Q: What does r2SCAN+rVV10 give for HfSnSe2Te2 (Pm, monoclinic) (biaxial ε∥ = +2.4%, (100) plane)?
A: The volume per atom is 30 A^3/atom.

Task: estimate the PET-OMAD-S (machine-learned potential) result for tetragonal ZrO2 (biaxial ε∥ = +2.4%, (001) plane).
Answer: volume per atom 12 A^3/atom
In the lab, unstrained ZrO2 (P42/nmc) shows a volume of 11.13 Å³/atom (diffraction).